DFT results

Within r2SCAN+rVV10, TiSn23Ge8Te32 in Cm is found to have a density ρ of 6.25 g/cm^3, a ΔE vs. competing phases of 41 meV/atom and a cohesive energy of 3.30 eV/atom.

huntite-type yttrium gallium borate(31-42) was studied in r²SCAN, where its surface energy γ equals 1.25 J m-2.

orthorhombic Y2TiO5 in Pnma was studied in a fit to the RPA's screening (on r2SCAN's bands), where its range-separation parameter of the model dielectric function equals 1.40 Å⁻¹.

An Al dopant on a Ti site in Ti3SnO8 in Immm was studied in derived from HSE06, and from the study of a defect (r2SCAN, against HSE06's band edges), where its ΔE between dopant acceptor level EA and nearest band edge equals 0.38 eV.

TiRh18Zn10B8 in P4/mbm was studied in r²SCAN, where its ΔEf equals -0.49 eV/atom.

Within r²SCAN, Li2ZnGeTe4 in I-4 is found to have a total magnetic moment per atom of 0.00 μB/atom.

Within r²SCAN, chalcopyrite magnesium silicon arsenide(110) is found to have a r2SCAN E_ads(CH4, molecular) of -0.13 eV.

BaCu9Si4 in I4/mcm was studied in r²SCAN, where its V/N equals 13.8 Å3/atom. In experiments on it, the volume is 14.08 Å³/atom (diffraction).

CdZnAsBr in Pmma was studied in HSE, where its theoretical band gap Eg equals 1.97 eV.

Within r²SCAN, Y15NiGe16O56 in Cm (remark: the magnetic order is undecided) is found to have a total magnetic moment per atom of 0.03 μB/atom.

Zn2Sn2Sb3As(111) in C2 was studied in r2SCAN+rVV10, where its surface energy γ equals 0.64 J m-2.

NaCaAlSi2O7 in Cmm2 was studied in r²SCAN, where its V/N equals 12.2 Å3/atom.

Tl4Mo5O17 in P-1 was studied in r²SCAN, where its total magnetic moment per atom equals 0.00 μB/atom.

Within HSE, tetragonal rutile stannic oxide is found to have a theoretical smallest direct gap of 2.84 eV and a theoretical SOC-corrected band gap of 2.84 eV. Experiment gives it a band gap of 3.8 eV (rutile, powder, UV-vis-NIR diffuse reflectance) and a band gap of 3.5 eV (n-type electrode).

Within r²SCAN, Ba16WGe16Si15 in R3 is found to have a theoretical band gap Eg of 0.40 eV.

Within r²SCAN, MgRhGe in P4/nmm is found to have a ΔEf of -0.57 eV/atom.